Compound & Space group & Case & Method & Cell volume per atom [Å^3/atom] & observed \\
\hline
CaGa2 & Fd-3m & - & DFT (LDA) & 19.0 & - \\
B2 FeCo & Pm-3m & - & DFT-PBEsol & 11.0 & volume 11.66 Å³/atom (diffraction) \\
NbSi4C3Ge2 & P3m1 & - & DFT-PBE & 14.1 & - \\
MgZn2HgSe4 & Pmm2 & +1% biaxial strain in the (001) plane & PBE+D3(BJ) & 25.1 & - \\
Mg2TiSiO6 & R3 & +1% uniaxial strain along [0001] & DFT-PBE & 9.8 & - \\
W2MoSi6 & Immm & - & DFT-PBE & 13.7 & - \\
dipotassium telluride (K2Te) & Fm-3m & at 3 GPa & r²SCAN+D3(BJ) & 38.4 & K2Te (Fm-3m) at ambient pressure: volume 45.15 Å³/atom (diffraction) \\
CdZnO2 & Pmc21 & - & PW91 & 14.2 & - \\
neodymium copper oxide (Nd2CuO4) & I4/mmm & - & DFT-PBEsol & 12.7 & volume 13.53 Å³/atom (diffraction) \\
tin(IV) sulfide (SnS2) & I-42d & - & DFT (LDA) & 25.0 & - \\
gold (Au) & Fm-3m & - & PET-MAD-S 1.6 (machine-learned potential) & 17.8 & volume 16.96 Å³/atom (diffraction) \\
GaB3N2P2 & P3m1 & - & rev-vdW-DF2 & 14.1 & - \\
Mg2SnSiO6 & R3 & -1.5% biaxial strain in the (0001) plane & SevenNet-0 (machine-learned potential) & 10.2 & - \\
spinel V3O4 & - & -2.4% biaxial strain in the (001) plane & MS2 & 10.9 & - \\
Si2GeO6 & C222 & +1% biaxial strain in the (010) plane & PET-MAD-S 1.6 (machine-learned potential) & 14.6 & - \\
SnSi5C2Ge4 & Cm & - & PET-MAD-S 1.6 (machine-learned potential) & 18.1 & - \\
WMoS4 & P-3m1 & +0.5% biaxial strain in the (0001) plane & PBE+D3(BJ) & 17.5 & - \\
C14 Laves phase TiFe2 & - & +3.6% uniaxial strain along [0001] & SevenNet-l3i5 (machine-learned potential) & 12.8 & unstrained TiFe2 (P63/mmc): volume 13.00 Å³/atom (diffraction) \\
CoPd & C2/m & -0.5% biaxial strain in the (100) plane & DFT-PBE & 13.3 & - \\
WMoGeSi3 & Amm2 & - & DFT-r2SCAN & 13.8 & - \\
CdHgZn3S5 & R3m & - & SevenNet-l3i5+D3(BJ) (machine-learned potential) & 21.8 & - \\
tantalum(V) oxide (Ta2O5) & Cmmm & +3% uniaxial strain along [100] & DFT-PBEsol & 14.0 & unstrained Ta2O5 (Pmmm): volume 12.73 Å³/atom (diffraction) \\
ZrSnO4 & Cmmm & - & r²SCAN+rVV10 & 12.5 & - \\
MgGa2GeN4 & I-4 & +0.75% biaxial strain in the (001) plane & PET-OMat-S (machine-learned potential) & 12.0 & - \\
CoPd2As & Pnma & - & DFT-PBE & 14.6 & - \\
rocksalt lanthanum monophosphide & Fm-3m & - & DFT-PBEsol & 26.7 & volume 27.34 Å³/atom (diffraction) \\
Sc2YAlN4 & Pmmm & at 5 GPa & MACE-MPA-0 (machine-learned potential) & 11.4 & - \\
Hf3Nb2O10 & I4/mmm & - & rSCAN & 10.6 & - \\
ScMn5Sn2C2 & I4/mmm & +1.5% biaxial strain in the (110) plane & DFT-PBE & 14.4 & - \\
B2 AuTi & Pm-3m & - & DFT-PBE & 17.5 & volume 17.23 Å³/atom (diffraction) \\
GeSi2 & C2/m & -1.5% biaxial strain in the (001) plane & DFT-PBEsol & 20.5 & - \\
TaNb5As3P3 & Cm & - & DFT-PBEsol & 16.3 & - \\